Calculated properties

| Formula | Space group | Case | lab value | Theory | Remark | Highest Γ-point phonon frequency [cm⁻¹] |
|---|---|---|---|---|---|---|
| AuInTe4 | C2/m | (001) plane strained biaxially by +3%, remaining dimensions unchanged | - | r²SCAN | without LO-TO splitting | 185 |
| 21R-SiC | R3m | +3.6% uniaxial strain along [1-100], other dimensions held | unstrained SiC (3-layer polytype, F-43m): highest zone-centre phonon 795 cm⁻¹ (Raman) | GGA-PBEsol | without LO-TO splitting | 916 |
| Sr2NbO4 | I4/mmm | +2% [110] uniaxial strain, lateral dimensions fixed | - | MACE-MPA-0 (machine-learned potential) | without LO-TO splitting | 526 |
| Co2Sn3 | P-3m1 | on the lattice of Co2In3 | - | r²SCAN | without LO-TO splitting | 201 |
| BaZnGa2Al | I-4m2 | - | - | SevenNet-0 (machine-learned potential) | without LO-TO splitting | 180 |
| Ba3SrAg4Se6 | Cm | -1.5% biaxial strain in the (100) plane, other dimensions held | - | r²SCAN | without LO-TO splitting | 180 |
| Mn2CuSi | P4/mmm | - | - | GGA-PBEsol | without LO-TO splitting | 338 |
| Zr2InZn6 | P6/mmm | - | - | PET-OMAD-S (machine-learned potential) | without LO-TO splitting | 209 |
| SrBaO4 | C2 | with the lattice vectors of SrCaO4 | - | r²SCAN | without LO-TO splitting | 1032 |
| ZnIn2ZrN4 | I-4 | - | - | r2SCAN+D3(BJ) | without LO-TO splitting | 691 |
| Nb3B4 | Immm | - | - | HSE06 | without LO-TO splitting | 767 |
| Sr2Au | Cmce | on the lattice of Ba2Au | - | GGA-PBEsol | without LO-TO splitting | 99 |
| SnTi2Te6 | C2/m | - | - | rVV10 | without LO-TO splitting | 228 |
| NaSbOCl4 | C2/m | - | - | LDA | without LO-TO splitting | 767 |
| Hf3Fe2Ni | P4/mmm | [100] axis strained uniaxially by +2% | - | r²SCAN | without LO-TO splitting | 234 |
| TeSe2 | C2 | [010] axis strained uniaxially by -1.6% | - | rVV10 | doubtful: it relaxed to a cell whose proportions differ from the given one's by over 8%; without LO-TO splitting | 165 |
| R-Nb2O5 | C2/m | -1% uniaxial strain along [001] | unstrained Nb2O5 (N, C2/m): highest zone-centre phonon 995 cm⁻¹ (298 K) | HISS | without LO-TO splitting | 857 |
| NiCo2Al3 | P4/mmm | - | - | r²SCAN | without LO-TO splitting | 403 |
| RbCo2P2 | I4/mmm | - | - | r²SCAN | without LO-TO splitting | 397 |
| Co3Ni | Pm-3m | at a pressure of 6 GPa | - | r²SCAN | without LO-TO splitting | 275 |
| Co2FeAl | Fm-3m | -1.2% uniaxial strain along [001] | - | EAM (force field) | without LO-TO splitting | 342 |
| Al3As2Sb | P3m1 | - | - | GGA-PBEsol | without LO-TO splitting | 368 |
| Y5In | P4/mmm | - | - | GGA-PBEsol | without LO-TO splitting | 149 |
| Ga7As6Bi | I-4m2 | - | - | PET-MAD-S 1.6+D3(BJ) (machine-learned potential) | without LO-TO splitting | 277 |
| Pb2Zn2Se3Te | Cm | - | - | PET-OMAD-S (machine-learned potential) | without LO-TO splitting | 210 |
| ZnHfO3 | Amm2 | - | - | GGA-PBEsol | doubtful: two programs disagree under PBEsol; without LO-TO splitting | 781 |
| Ti4PAsBiSb | P2/m | - | - | GGA-PBEsol | without LO-TO splitting | 449 |
| ceria (CeO2) | Fm-3m | +1% biaxial strain in the (111) plane | unstrained CeO2 (cubic fluorite, Fm-3m): highest zone-centre phonon 462 cm⁻¹ (powder, Raman spectroscopy) | optPBE-vdW | without LO-TO splitting | 414 |
| WFe5 | P-62m | - | - | r²SCAN | without LO-TO splitting | 303 |
| Al3B2As5 | R3m | with the lattice vectors of Ga3B2As5 | - | GGA-PBEsol | without LO-TO splitting | 662 |
| MgZr2Rh | P4mm | at a pressure of 1.5 GPa | - | GGA-PBEsol | without LO-TO splitting | 291 |
| 4H-germanium | P63/mmc | biaxially strained by +2.4% in the (11-20) plane | unstrained Ge (diamond, Fd-3m): highest zone-centre phonon 300.6 cm⁻¹ (Raman) | GFN1-xTB (tight binding) | without LO-TO splitting | 225 |